Computed values

LaNi2Ge2 (I4/mmm) (uniaxial [001] strain of +0.5%) was studied in PBEsol, where its mean ε_trans equals -0.163 %.

Within r2SCAN, ScSn2TaO6 (Amm2) is found to have a harmonic mean of the directional hole effective masses of 0.599 m₀.

Within r2SCAN, Pb2STe (C2/m) (C2/m order) is found to have a calculated bandgap energy of 0.8 eV.

Within PBE, NiRu (P4/mmm) is found to have a minimum optical phonon frequency ω_min at the Γ point (imaginary modes negative) of 177.2 1/cm.

Within MACE-MPA-0 (machine-learned potential), Li2PdI6 (I4/mmm) (under 1 GPa pressure) (remark: doubtful: it relaxed to a cell whose proportions differ from the given one's by over 8%) is found to have a mean atomic volume of 34 Å³/atom.

Ga2TeSe (P63mc) was studied in PET-OMAD-S+D3(BJ) (machine-learned potential), where its minimum optical phonon frequency ω_min at the Γ point (imaginary modes negative) equals 22.89 1/cm.

Within PBE, NiLiSe2S2 (P2/m) is found to have a formation energy per atom of -0.4 eV atom⁻¹.

rock-salt PbSe (Fm-3m) was studied in r2SCAN, where its K_0 equals 54 GPa. In experiments on it, the bulk modulus is 54 GPa (clausthalite).

TaW2 (I4/mmm) was studied in PBE, where its average DOS within approximately ±0.2 eV of the Fermi level equals 0.388 states/eV per atom and its Fermi-surface average of v_F equals 7.639 10⁵ m/s.

Within Stillinger-Weber (force field), Cd7ZnSe8 (P3m1) is found to have a mean atomic volume of 27 Å³/atom.

Mn3PdN (P-4m2) (using the Mn3AgN cell parameters) was studied in PBEsol, where its average DOS within approximately ±0.4 eV of the Fermi level equals 0.700 states/eV per atom and its highest spin magnetic moment among all atomic sites equals 3.268 μ_B.

ScNbMo2Fe2 (Imm2) (+1% uniaxial strain along [010]) was studied in PBEsol, where its longest center-to-vertex distance in the Nb coordination polyhedron equals 3.145 angstrom and its mean ε_trans equals -0.280 %.

CaF2 (Fm-3m) was studied in rev-vdW-DF2, where its mean atomic volume equals 14 Å³/atom. As measured, it has a volume of 13.59 Å³/atom (diffraction).

Within LDA, Hf3V2Se10 (P-3m1) is found to have an average DOS within approximately ±0.4 eV of the Fermi level of 0.454 states/eV per atom, a spin polarization near the Fermi level of 46.59 % and a highest spin magnetic moment among all atomic sites of 1.127 μ_B.

SiO2 (P6222) was studied in HSE06@PBE, where its calculated direct band gap equals 7.684 eV. When SiO2 (P42/mnm) is measured, the optical gap is 8.75 eV (single crystal, 290 K, optical absorption threshold).

Within MEAM (force field), Pd4Ni3 (R-3m) is found to have a Hill-averaged shear modulus G_H of 61.16 GPa, a Hill Young's modulus E_H of 165.6 GPa, a C11 of 296.1 GPa, a C12 of 151.9 GPa, a C13 of 128.4 GPa and a C33 of 291.5 GPa.